{"compound": "A15 Nb3Sn", "space_group": "Pm-3n", "method": "GGA-PBEsol", "ΔEf [eV per atom]": -0.22, "measured": "NbSn0.3333 (alloy, Pm-3n): formation enthalpy = -21.59 kJ/mol (298 K, Knudsen effusion mass spectrometry at high temperature)"}
{"compound": "InGaAl2O6", "space_group": "Pm", "method": "GGA-PBEsol", "ΔEf [eV per atom]": -2.22}
{"compound": "PbZnTe2", "space_group": "R3m", "method": "GGA-PBE", "remark": "doubtful: it includes the strain energy of another functional's geometry", "ΔEf [eV per atom]": -0.29}
{"compound": "monoclinic Gd2O3", "space_group": "C2/m", "method": "r2SCAN meta-GGA", "remark": "doubtful: it includes the strain energy of another functional's geometry", "ΔEf [eV per atom]": -3.75, "measured": "formation enthalpy = -3.7635 eV/atom (monoclinic, 298 K)"}
{"compound": "Ca2ScMnBi4", "space_group": "P-4m2", "method": "RPBE", "ΔEf [eV per atom]": -0.47}
{"compound": "Ga6PAs2Sb3", "space_group": "Pm", "method": "GGA-PBE", "remark": "doubtful: it includes the strain energy of another functional's geometry", "ΔEf [eV per atom]": -0.21}
{"compound": "Mg2SnGeO6", "space_group": "R3", "method": "MACE-MPA-0+D3(BJ) (machine-learned potential)", "ΔEf [eV per atom]": -2.32}
{"compound": "Ta3W2Al5", "space_group": "P4/mmm", "method": "GGA-PBEsol", "ΔEf [eV per atom]": -0.07}
{"compound": "ordered Zr0.25Ti0.75N", "space_group": "Pm-3m", "method": "GGA-PBE", "remark": "doubtful: it includes the strain energy of another functional's geometry", "ΔEf [eV per atom]": -1.65}
{"compound": "SrLa2Cr2O7", "space_group": "I4/mmm", "method": "PBE+U", "ΔEf [eV per atom]": -3.17}
{"compound": "Fe5Co3", "space_group": "Im-3m", "method": "revTPSS", "remark": "doubtful: it includes the strain energy of another functional's geometry", "ΔEf [eV per atom]": -0.07}
{"compound": "SnGeSi2O8", "space_group": "Cmm2", "method": "AM05", "ΔEf [eV per atom]": -2.00}
{"compound": "SnSi5Ge6", "space_group": "P3m1", "method": "PET-MAD-S 1.6 (machine-learned potential)", "ΔEf [eV per atom]": 0.06}
{"compound": "TaVSe5", "space_group": "Cmmm", "method": "GGA-PBE", "ΔEf [eV per atom]": -0.19}
{"compound": "TaRuNiAl", "space_group": "P4mm", "method": "GGA-PBE", "remark": "doubtful: it includes the strain energy of another functional's geometry", "ΔEf [eV per atom]": -0.44}
{"compound": "ZrHfMoSi6", "space_group": "P2", "method": "rev-vdW-DF2", "remark": "doubtful: it includes the strain energy of another functional's geometry", "ΔEf [eV per atom]": -0.48}
{"compound": "Hf3Mo3Sn2", "space_group": "R32", "method": "r2SCAN meta-GGA", "ΔEf [eV per atom]": -0.15}
{"compound": "Zr6FeTe2", "space_group": "P-62m", "method": "GGA-PBEsol", "ΔEf [eV per atom]": -0.61}
{"compound": "MoRu2", "space_group": "Fd-3m", "method": "RPBE", "remark": "doubtful: it includes the strain energy of another functional's geometry", "ΔEf [eV per atom]": 0.31}
{"compound": "GaNbO4", "space_group": "I-4m2", "method": "r²SCAN+rVV10", "remark": "doubtful: it includes the strain energy of another functional's geometry", "ΔEf [eV per atom]": -2.58}
{"compound": "cubic RbGeBr3", "method": "PET-OMat-S (machine-learned potential)", "ΔEf [eV per atom]": -1.20}
{"compound": "Sr2TiRuO6", "space_group": "P4/mmm", "method": "MACE-MPA-0 (machine-learned potential)", "ΔEf [eV per atom]": -2.60}
{"compound": "CuZr", "space_group": "Pm-3m", "method": "RPBE", "ΔEf [eV per atom]": -0.08}
{"compound": "PbSn9", "space_group": "C2", "method": "MACE-MPA-0 (machine-learned potential)", "ΔEf [eV per atom]": 0.04}